Calculated properties

1. Hf4GeC2S [P-6m2], neutral Hf vacancy (site 2 of 2), 32-atom cell: HSEsol average DOS within approximately ±0.4 eV of the Fermi level 0.227 states/eV per atom
2. Ti4TaAl5 [P4/mmm], Pb_Al center (site 2 of 3), 1 in 20: r2SCAN+SOC average DOS within approximately ±0.4 eV of the Fermi level 0.719 states/eV per atom
3. Zr4CN3 (10-10) surface [P-3m1], 13.8 Å film: r2SCAN+D3(BJ)-ATM average DOS within approximately ±0.2 eV of the Fermi level 0.297 states/eV per atom
4. Zn3In2Se6 [R3], Pb substituting for In (site 2 of 2), 1 in 6: r²SCAN (remark: doubtful: the moment doesn't fit the electron count, so bands are partly filled on this k-mesh) cell spin magnetic moment 0.875 μB, largest atomic spin magnetic moment 0.124 μB
5. Zr2VPt [P4/mmm], neutral Pt vacancy, 32-atom cell, from the pure elements: GGA-PBEsol (remark: doubtful: the cells may be in different spin or electronic states, so their differences needn't come from the stated change) formation energy 2.77 eV
6. Ti4Mo (010) surface [P2_1/m], 6.5 Å film: BEEF-vdW workfunction 4.42 eV
7. AgHg2InS4 (010) surface [Cm], 8.2 Å film: MS-PBEl (remark: doubtful: it includes the strain energy of another functional's geometry) surface formation energy 0.11 J/m^2
8. Y2Ir4GaGe3 [P-4m2], neutral Ge vacancy (4-fold site), 30-atom cell, from the pure elements: HSE (remark: doubtful: it includes the strain energy of another functional's geometry) formation energy 1.58 eV
9. Ga2AlN3 [P3m1]: GGA-PBEsol calculated largest energy gap near the Fermi level 2.413 eV, calculated occupied-unoccupied gap 2.413 eV [measured: Ga2AlN3 (alloy, P63mc): band gap 4.09 eV (film, photoluminescence peak)]
10. RuSn2 [I4/mcm]: PET-MAD-S 1.6 (machine-learned potential) E_f -0.09 eV atom⁻¹
11. CdBr2, two-dimensional (2D) nanosheet: HSE12s CBM depth below vacuum 3.60 eV
12. Ru2NiCu (110) surface [P4/mmm], 3.6 Å film: r²SCAN surface formation energy 2.47 J/m^2
13. Ta7Ir [Pm-3], neutral Va_Ir center, 32-atom cell, Ta-rich: GGA-PBEsol formation energy 4.21 eV
14. V5CrPd2 [P-4m2]: SevenNet-0 (machine-learned potential) volume 13.7 Å3/atom
15. Ba3Ag2Sn2 [C2/m]: LDA E_f -0.54 eV atom⁻¹
16. TiGa6 [P63/mmc], Mg substituting for Ti, 1 in 6: r²SCAN (remark: doubtful) substitution energy E_sub 1.93 eV
17. La3Ag2Zn [P4/mmm]: PET-OMAD-S (machine-learned potential) (remark: doubtful: it relaxed to a cell whose proportions differ from the given one's by over 8%) incompressibility 51 GPa
18. SrMg2PtGa, (100)-cut slab, about 9 Å thick: AM05 calculated energy gap 0.00 eV
19. In6GaPAs6 [Cm], Sn substituting for As (site 2 of 6), 1 in 18: GGA-PBEsol (remark: doubtful: the moment doesn't fit the electron count, so bands are partly filled on this k-mesh) cell spin magnetic moment 0.591 μB, largest atomic spin magnetic moment 0.063 μB
20. Ti6CrMnIr4 [Amm2]: PET-OMat-S (machine-learned potential) E_f -0.74 eV atom⁻¹
21. AgZn7Ga4 [P-3m1], neutral Ga vacancy (site 2 of 2), 48-atom cell: HSE03 average DOS within approximately ±0.4 eV of the Fermi level 0.284 states/eV per atom
22. La2Au4AgGa3 [C222]: r2SCAN+SOC average DOS within approximately ±0.4 eV of the Fermi level 0.534 states/eV per atom
23. FeCo3Ga2 (101) surface [P4/mmm], 10.8 Å film: HISS calculated energy gap 0.00 eV
24. UV2O6 (11-20) surface [P-31m], 4.9 Å film: GGA-PBEsol surface formation energy 0.86 J/m^2